Computed values

Compound & Symmetry & Case & lab value & Theory & Remark & Result \\
\hline
Ti₂RhGa & Pmmm, orthorhombic & - & - & LDA & doubtful: it includes the strain energy of another functional's geometry & formation energy -0.63 eV per atom \\
HfPt2CoSi4 & Pm & - & - & PBE & - & density ρ 9.983 g cm⁻³; avg. NN distance rNN 2.431 Å; unit-cell parameter a 5.609 Å; lattice parameter b 3.561 Å; c-axis length 6.162 Å; β angle of the conventional unit cell 91.03 ° \\
BaLa₂TiO₆ & R32, rhombohedral & at 8 GPa & - & r²SCAN0 & - & calculated minimum direct band gap 4.505 eV \\
Zn₂SSe & P4̄m2, tetragonal & -2.4% biaxial strain in the (001) plane & - & PBEsol & - & cell volume per atom 20.3 Å³/atom \\
In₄S₅Se & C2, monoclinic & +2.4% biaxial strain in the (010) plane & - & SevenNet-0+D3(BJ) (machine-learned potential) & - & cell volume per atom 23.2 Å³/atom \\
yttrium thiophosphate & I4̄, tetragonal & - & - & PET-OMAD-S (machine-learned potential) & - & frequency of the lowest Γ-point optical mode (negative values denote imaginary frequencies) 83.01 cm^-1 \\
Zr2AlC MAX phase & P63/mmc & +1% uniaxial strain along [0001], other dimensions held & - & PBEsol & - & electronic density of states near the Fermi level (within about 0.2 eV) 0.336 states/eV per atom; strain energy Es 1.136 meV atom⁻¹; σ (uniaxial, tension positive) 2.287 GPa \\
In₃Ag₅S₄ & Cm, monoclinic & - & - & PBEsol & - & calculated energy band gap 0.00 eV \\
In₂Al₂PSb₃ & Pmm2, orthorhombic & - & - & SevenNet-l3i5 (machine-learned potential) & - & cell volume per atom 30.4 Å³/atom \\
Ni₃Zn₃Sn₂ & Pmm2, orthorhombic & - & - & MACE-MPA-0 (machine-learned potential) & - & cell volume per atom 14.9 Å³/atom \\
InTe & P-6m2 & - & InTe (I4/mcm): formation enthalpy -17.2 kcal/mol, or -0.373 eV/atom (298 K) & MACE-MPA-0+D3(BJ) (machine-learned potential) & - & formation energy -0.27 eV per atom \\
gallium phosphide & R3̄m, rhombohedral & +1% biaxial strain in the (11-20) plane, other dimensions held & unstrained GaP (zincblende, F-43m): static permittivity 11 (300 K) & r2SCAN & - & static dielectric constant ε0 12.4 \\
PtIn₂ & Fm3̄m, cubic & - & volume 21.48 Å³/atom (diffraction) & PBE & - & cell volume per atom 22.5 Å³/atom \\
TiMoS2Te2 & P-6m2 & +1.5% biaxial strain in the (0001) plane & - & r2SCAN & - & electronic density of states near the Fermi level (within about 0.2 eV) 0.648 states/eV per atom \\
Cd₂SSe & P3m1, trigonal & - & - & LDA & - & effective mass of electrons 0.06 m_e \\
Sc4YN5 & I4/mmm & +0.5% uniaxial strain along [001] & - & PBEsol & - & cell volume per atom 11.9 Å³/atom \\
silver nitrate & R3̄c, rhombohedral & - & AgNO3 (Pbca): formation enthalpy -124.39 kJ/mol (298.15 K) & SevenNet-l3i5 (machine-learned potential) & - & formation energy 1.30 eV per atom \\
cobalt monosilicide & P6₃/mmc, hexagonal & started as NiAs type & - & MACE-MPA-0 (machine-learned potential) & - & cell volume per atom 12.2 Å³/atom \\
Li2NbAsO6 & R3 & - & - & GW (G₀W₀@PBE) & - & calculated minimum direct band gap 4.836 eV \\
Ga₅P₄As & R3m, rhombohedral & - & - & r2SCAN & - & hole eff. mass (directional harmonic avg.) 0.233 m_e \\
Ga₄Te₂SeS & P3m1, trigonal & - & - & HSE06@PBE & - & calculated energy band gap 0.87 eV \\
bismuth telluride & R3̄m, rhombohedral & - & band gap 0.13 eV (tetradymite-type, 300 K) & GW (G₀W₀@PBEsol) & - & calculated energy band gap 0.47 eV \\
InGa & Aem2, orthorhombic & - & - & PBEsol+D3(BJ) & - & electronic density of states near the Fermi level (within about 0.2 eV) 0.230 states/eV per atom \\
Zn₃SeTe₂ & P3m1, trigonal & - & - & HSE06 & - & calculated energy band gap 1.78 eV \\
BaAg₂GeS₄ & I4̄2m, tetragonal & +2% biaxial strain in the (001) plane & - & PET-OMat-S+D3(BJ) (machine-learned potential) & - & strain energy Es 5.385 meV atom⁻¹; average of the two in-plane principal stresses (tension taken as positive) 1.883 GPa \\
La₂ScAlO₆ & R3̄, rhombohedral & -2% biaxial strain in the (0001) plane & - & PET-OMat-S (machine-learned potential) & - & strain energy Es 10.97 meV atom⁻¹; average of the two in-plane principal stresses (tension taken as positive) -7.245 GPa \\
Mg₇La & P4/mmm, tetragonal & -1% biaxial strain in the (001) plane & - & PBEsol & - & cell volume per atom 24.4 Å³/atom \\
TiZnTe₄ & P2/m, monoclinic & - & - & LDA & - & electronic density of states near the Fermi level (within about 0.4 eV) 0.534 states/eV per atom \\
scheelite-type YAsO4 & I41/a & - & - & PBEsol & - & effective mass of electrons 0.48 m_e \\
PbVCSn & P3m1 & on the lattice of PbSiCSn & - & PBE & - & electronic density of states near the Fermi level (within about 0.4 eV) 0.573 states/eV per atom \\
LiNb₂O₅ & Cmcm, orthorhombic & - & - & LDA & - & cell volume per atom 12.1 Å³/atom \\
BaSc2HfO6 & I-42m & - & - & PBEsol & - & hole eff. mass (directional harmonic avg.) 1.098 m_e \\